Within revPBE, monoclinic double perovskite Sr<sub>2</sub>InNbO<sub>6</sub> is found to have an electronic dielectric constant of 4.74.
LaTe3 (Cmcm) was studied in r2SCAN+D4, where its formation enthalpy equals -1.25 eV/atom.
Within vdW-DF3-opt2, neighborite (sodium magnesium fluoride) is found to have an average volume per atom of 11.3 Å3/atom. Experimentally, NaMgF3 (Pnma) has a volume of 11.28 Å³/atom (diffraction).
CsCl-type ScAg was studied in SCAN, where its average volume per atom equals 19.5 Å3/atom. In experiments on ScAg (Pm-3m), the volume is 19.86 Å³/atom (diffraction).
Within HSEsol, Cs2CuCl4 (Pnma) is found to have a calculated bandgap of 2.49 eV.
Within optB86b-vdW, P2Se5 (P21/c) is found to have a formation enthalpy of 0.01 eV/atom.
GdPd (#63) was studied in revPBE, where its formation enthalpy equals -0.86 eV/atom. In the lab, it shows a formation enthalpy of -165 kJ/mol (by direct synthesis calorimetry).
CaSiN2 (Pbca) was studied in r2SCAN+D4, where its calculated bandgap equals 4.03 eV. In experiments on CaSiN2 (Pbca), the optical gap is 4.16 eV (orthorhombic, powder, diffuse reflection spectrum).
Within DFT-HSE06, CsGdZnTe3 (Cmcm) is found to have a unit cell dimension a of 4.470 Å, a b lattice parameter of 17.160 Å and a c-axis lattice parameter of 11.837 Å. Measurements on CsGdZnTe3 (Cmcm) find a = 4.416, b = 16.715, c = 11.699 Å (153 K, X-ray diffraction, on the paper's own axes).
Within r2SCAN0, CeRhIn5 (P4/mmm) is found to have a spin moment at the Ce site of 1.02 μ_B. In the lab, it shows an ordered moment of 0.54 μB (tetragonal HoCoGa5-type, single crystal, for Ce, 1.5 K, unpolarized single-crystal neutron diffraction).
Within revPBE, Ca2AlTaO6 (P21/c) is found to have a calculated E<sub>g</sub>^dir of 4.31 eV.
Ru<sub>3</sub>Sn<sub>7</sub> (#229) was studied in optB88-vdW, where its unit cell dimension a equals 9.480 Å. Experiment gives Ru3Sn7 (Im-3m) a = 9.351 Å (Ir3Sn7 type (D8f)).
tetragonal ADA (ammonium dihydrogen arsenate) was studied in RPBE, where its electronic dielectric constant equals 2.43.
L21 Ni<sub>2</sub>ZrAl was studied in r2SCAN+D4, where its spin moment at the Ni site equals 0.00 μ_B.
Within revTPSS, Ba<sub>2</sub>GaSe<sub>4</sub> (#14) is found to have a formation enthalpy of -1.54 eV/atom.
Within HSE06+D3, stibnite Sb2S3 (Pnma) is found to have a polycrystalline shear modulus G of 22.8 GPa, a Young's modulus of a randomly oriented polycrystal of 56.5 GPa, an orientation-averaged Poisson's ratio of 0.240, a C<sub>11</sub> of 48.9 GPa, a C<sub>12</sub> of 18.5 GPa and a C<sub>13</sub> of 14.8 GPa.